Compound, Symmetry, System, expt., Functional, Remark, Result
hexagonal Si1 Sn1, "P6_3mc, no. 186", -, -, GGA-PBE, -, V/N 28.1 Å3/atom
Se2 Ta1, -, "2D form, +2% uniaxial strain in its plane, at right angles to a shortest lattice vector, other dimensions held", -, PET-MAD-S 1.6 (machine-learned potential), without LO-TO splitting, highest-frequency Γ mode without LO–TO splitting 261 cm^-1
orthorhombic Nb1 S8 V1 W2, "Pmm2, no. 25", +1.6% biaxial strain in the (010) plane, -, r2SCAN+D3(BJ)-ATM, -, net magnetic moment μ 0.15 μ_B/atom
InGaN2, P-4m2, -, -, GGA-PBEsol, -, V/N 13.3 Å3/atom
trigonal Bi1 Ga1 In2 P2, "P3m1, no. 156", -, -, PET-MAD-S 1.6 (machine-learned potential), -, stiffness matrix element C44 24.72 GPa; ν_H 0.284; longitudinal sound velocity v_l (polycrystalline) 4.032 km s⁻¹; transverse elastic wave velocity in the polycrystal 2.215 km s⁻¹; Debye temperature from elastic constants 243.2 K
trigonal Pb2 Se1 Te1, "P3m1, no. 156", -, -, GGA-PBEsol, -, enthalpy of formation -0.29 eV/atom
hexagonal Co4 Mo1 Ta1, "P-6m2, no. 187", -, -, GGA-PBE, -, density of states within about 0.4 eV of the Fermi energy 1.493 states/eV per atom
ScAlN2, R-3m, "+3% uniaxial strain along [11-20], other dimensions held", -, optB88-vdW, doubtful, average electron effective mass 0.40 m_e
NbW3S8, Pmm2, -, -, GFN1-xTB (tight binding), -, theoretical bandgap 0.00 eV
Mo1 Re1 S4, -, "2D form, +1.5% biaxial strain in its plane", -, MS2, -, density of states within about 0.2 eV of the Fermi energy 0.700 states/eV per atom
Cd2SbCl, R-3m, -, -, PET-OMAD-S (machine-learned potential), -, enthalpy of formation -0.27 eV/atom
tetragonal Eu1 O4 Sr1 V1, "I4mm, no. 107", "+2% uniaxial strain along [100], other dimensions held", -, GGA-PBEsol, -, net magnetic moment μ 1.11 μ_B/atom
Pb2SnTiO6, Pmm2, -, -, r²SCAN, -, V/N 13.2 Å3/atom
monoclinic Cd3 Se4 Zn1, "Pm, no. 6", +2.4% uniaxial strain along [100], -, LDA, -, V/N 26.2 Å3/atom
HfTiO4, Pmn21, at 5 GPa, -, r²SCAN, -, theoretical minimum vertical band gap 2.576 eV
WMoS2Se2, P3m1, "+1.5% biaxial strain in the (0001) plane, other dimensions held", -, vdW-DF-C09, doubtful: it includes the strain energy of another functional's geometry, E_strained − E_unstrained 2.176 meV/atom
Cs2AgSbCl6 double perovskite, -, -1.5% biaxial strain in the (001) plane, "unstrained Cs2AgSbCl6 (Fm-3m): volume = 30.32 Å³/atom (213 K, diffraction)", PET-OMat-S (machine-learned potential), -, V/N 31.5 Å3/atom
orthorhombic Hf1 Si4 V1 W2, "Pmm2, no. 25", -, -, PET-OMat-S (machine-learned potential), -, enthalpy of formation -0.18 eV/atom
InAlPAs, Pmm2, -3% biaxial strain in the (001) plane, -, SevenNet-l3i5 (machine-learned potential), -, V/N 24.1 Å3/atom
rhombohedral N4 Ta1 Zr3, "R-3m, no. 166", -, -, r2SCAN+rVV10, -, theoretical bandgap 0.00 eV
hexagonal Mg2 S2 Sb1, "P6_3/mmc, no. 194", -, -, LDA, doubtful: it includes the strain energy of another functional's geometry, enthalpy of formation -0.59 eV/atom
monoclinic Re7 Ti1, "P2/m, no. 10", -, -, r²SCAN, -, D_calc 18.90 g/cc; average distance from each atom to its closest neighbor 2.645 Å; unit-cell parameter a 2.707 Å; unit cell dimension b 8.703 Å; lattice parameter c 5.128 Å; β (conventional cell) 100.7 degrees
trigonal I6 Mo1 V1, "P-31m, no. 162", -, -, r2SCAN+rVV10, -, maximum spin magnetic moment on a single atom 2.355 Bohr magnetons
monoclinic Mn3 O14 Sb3 Y2, "C2/m, no. 12", -, -, PBE+U, -, unit-cell parameter a 12.32 Å; unit cell dimension b 7.344 Å; lattice parameter c 7.281 Å; β (conventional cell) 123.9 degrees